First-principles data

KTlMnSnI6 (R3), on the lattice of TlAgMnSnI6
functional: HSE
computed band gap: 2.08 eV

tetragonal HfRh4Zn2Si (P4/mmm, no. 123)
functional: optB88-vdW
volume: 14.3 Å³ per atom

monoclinic AgGaSe2 (Cm, no. 8)
functional: r²SCAN
remark: doubtful: it includes the strain energy of another functional's geometry
energy relative to the I-42d order: 142.3 meV/atom

cubic AgBC4N4 (P-43m, no. 215), at 3 GPa
functional: TASK
remark: doubtful: the differences between the cells may be largely numerical noise or rounding
electron effective mass: 2.56 electron masses

monoclinic Sc2V2O7 (C2/m, no. 12), NM calculation
functional: r²SCAN
energy relative to the ferromagnetic start: 419.9 meV per V atom

orthorhombic B3AlP4 (Amm2, no. 38)
functional: LDA
computed smallest direct gap: 0.421 eV

tetragonal AgCo4 (I4/m, no. 87)
functional: BLYP
magnetic moment: 1.30 μB per atom

monoclinic In5BiS9 (Cm, no. 8)
functional: rev-vdW-DF2
remark: doubtful
hole mass (harmonic mean over directions): 1.153 m_e

PuAs (Fm-3m)
functional: MS1
density of states within about 0.2 eV of the Fermi level: 3.719 states/eV per atom
mean Fermi velocity: 0.646 10⁵ m/s
spin polarisation near the Fermi level: 99.37 %
largest spin moment on one atom: 5.006 μB
experiment: ordered moment = 0.58 μB (for Pu)

rhombohedral TlHF2 (R-3m, no. 166)
functional: HSE
electron effective mass: 0.59 electron masses

orthorhombic Ag2InSbSe4 (Cccm, no. 66)
functional: SevenNet-0 (machine-learned potential)
highest zone-centre vibration of the computed cell: 151.1 cm⁻¹
energy relative to the I-4m2 order: -8.549 meV/atom

orthorhombic BaNb2O6 (Pmma, no. 51), biaxially strained by +1.6% in the (010) plane, cell otherwise fixed
functional: EV93
computed smallest direct gap: 2.630 eV
experiment: unstrained BaNb2O6 (C2221): band gap = 3.84 eV (powder, diffuse reflectance)

Cr2NbWN4 (P3m1)
functional: MN15-L
density of states within about 0.2 eV of the Fermi level: 0.357 states/eV per atom

cubic Xe (Fm-3m, no. 225)
functional: HSE06+BSE
remark: doubtful: the result may owe much to the strain of another method's geometry
binding energy of the lowest direct exciton: 1.572 eV
experiment: Xe (solid, Fm-3m): exciton binding energy = 1 eV (single crystal, n=1 Frenkel exciton)

tetragonal TiPd6Bi (P4/mmm, no. 123)
functional: LDA
computed band gap: 0.00 eV

rhombohedral ordered Cs0.25Rb0.75GdSe2 (R-3m, no. 166)
functional: HSE
formation energy: -1.92 eV per atom

inverse Heusler Fe2CoGe
functional: r²SCAN
remark: doubtful: the result may have an error that comes from the set-up or the analysis
magnetic moment: 1.45 μB per atom
experiment: saturation moment per atom = 1.35 μB (polycrystal, 5 K, SQUID magnetometry at 5 T)

Pt2Ni3Pb4 (P3m1), at 6 GPa
functional: r²SCAN
density of states within about 0.2 eV of the Fermi level: 0.468 states/eV per atom

InGa4Sb5 (Imm2)
functional: PET-OMat-S (machine-learned potential)
shear modulus (Hill average): 24.77 GPa
Young's modulus (Hill average): 61.84 GPa
Poisson's ratio (Hill average): 0.248
Vickers hardness (empirical estimate): 3.740 GPa
longitudinal speed of sound in a polycrystal: 3.727 km/s
transverse speed of sound in a polycrystal: 2.156 km/s

orthorhombic Ag2Se (Cmcm, no. 63)
functional: r²SCAN
electron effective mass: 0.24 electron masses
experiment: Ag2Se (P212121): electron mass = 0.19 m_e (in equilibrium with silver)

hexagonal TiW2AlC2 (P63/mmc, no. 194)
functional: r²SCAN
volume: 12.1 Å³ per atom

hexagonal Ti2MoRuN4 (P-6m2, no. 187)
functional: r²SCAN
lattice constant a: 2.884 Å
lattice constant c: 10.98 Å
density: 7.322 g/cm³
mean distance to the nearest neighbour: 2.090 Å

cubic ZnIr2Ge (Fm-3m, no. 225)
functional: GW (G₀W₀@PBEsol)
computed band gap: 0.00 eV

tetragonal CrMoN2 (P4/mmm, no. 123), at 6 GPa
functional: r²SCAN
remark: doubtful
computed band gap: 0.00 eV

tetragonal La2CuIrAs2O2 (P-4m2, no. 115)
functional: HSE
density of states within about 0.2 eV of the Fermi level: 0.278 states/eV per atom

rhombohedral LiNGeO (R-3, no. 148)
functional: vdW-DF3-opt2
hole mass (harmonic mean over directions): 1.466 m_e

rhombohedral CdFeC2O6 (R-3, no. 148), spins antiparallel between neighbouring (10-11) planes
functional: PBE0
magnetic moment: 0.00 μB per atom

orthorhombic Ba2BiTaO6 (Pmm2, no. 25)
functional: rSCAN
remark: doubtful
hole mass (harmonic mean over directions): 1.090 m_e

monoclinic BaAu2SiS3Se (C2, no. 5), C2 ordering, 40% unlike pairs
functional: HSE
energy relative to the P1 order with 50% unlike pairs: -0.667 meV/atom

Sr2CN2H2 (P-3m1)
functional: mTASK
computed smallest direct gap: 6.506 eV

Co2Pt2Cu3 (I4mm)
functional: GGA-PBEsol
computed band gap: 0.00 eV

tetragonal ordered BaSn0.5Ge0.5O3 (P4/mmm, no. 123)
functional: MACE-MPA-0 (machine-learned potential)
shear modulus (Hill average): 88.82 GPa
Young's modulus (Hill average): 218.8 GPa
elastic constant C11: 234.5 GPa
elastic constant C12: 86.37 GPa
elastic constant C13: 85.05 GPa
elastic constant C33: 242.2 GPa